According to LDA, MnHfF6 (space group Fm-3m) (spins parallel) has a largest spin moment on one atom of 4.555 μB. According to r2SCAN+SOC, PtSn2VS8 (space group No. 10) has a net moment of 0.09 μB per atom. According to PBEsol, MnAgS2 (space group No. 194) has a lattice constant a of 3.243 Å, a lattice constant c of 14.68 Å, a density of 5.639 g/cm³ and a mean distance to the nearest neighbour of 2.301 Å. At the HSE06 level, ordered Al2Te1.5Se1.5 (space group No. 8) (lattice fixed to that of Al4Te3S3) shows a computed smallest direct gap of 2.951 eV. At the PBEsol level, Nb5TaC6 (space group No. 155) shows a volume of 12.9 Å³ per atom. According to MS-B86bl, GaHgC4N4S4 (space group No. 82) has a computed band gap of 0.00 eV. At the PBEsol level, η-Sn4Au (space group No. 68) shows a density of states within about 0.2 eV of the Fermi level of 0.443 states/eV per atom. At the OFR2 level, Cu3Pt (space group No. 25) shows a reflectance at 589 nm of 62.34 %, a refractive index at 589 nm of 2.523, an extinction coefficient at 589 nm of 3.793, a refractive index at 193 nm of 1.342 and an extinction coefficient at 193 nm of 1.665. At the r2SCAN level, CrLi2RbO4 (space group No. 121) (magnetic ordering: ferromagnetic) shows a largest spin moment on one atom of 0.969 μB. According to MACE-MPA-0 (machine-learned potential), MgPb3S4 (space group No. 65) has a shear modulus (Hill average) of 25.19 GPa, a Young's modulus (Hill average) of 65.32 GPa, a Poisson's ratio (Hill average) of 0.296, a longitudinal speed of sound in a polycrystal of 3.682 km/s, a transverse speed of sound in a polycrystal of 1.980 km/s and an elastic Debye temperature of 225.1 K. At the optB88-vdW level, HfSTe (space group No. 11) (remark: doubtful: it includes the strain energy of another functional's geometry) shows an energy of formation of -1.34 eV per atom. At the GFN1-xTB (tight binding) level, ordered AlP0.5As0.5 (space group No. 31) (uniaxial strain ε = -1.2% along [010]) shows an energy relative to the unstrained cell of 0.884 meV/atom and a uniaxial stress, positive in tension of -1.094 GPa. When unstrained SnCdO3 (Pnma) is measured, the band gap is 3.0 eV (powder). At the WC level, SnCdO3 (space group No. 167) (under biaxial strain of +1% in the (0001) plane) shows a computed smallest direct gap of 0.665 eV. At the MACE-MPA-0+D3(BJ) (machine-learned potential) level, GaCuBeSe3 (space group No. 9) shows an energy of formation of -0.55 eV per atom. At the MACE-MPA-0 (machine-learned potential) level, Bi4Cu2Ag (space group No. 166) (at 6 GPa) shows a volume of 22.9 Å³ per atom. At the WC level, Mo7Nb (space group No. 123) shows a computed band gap of 0.00 eV.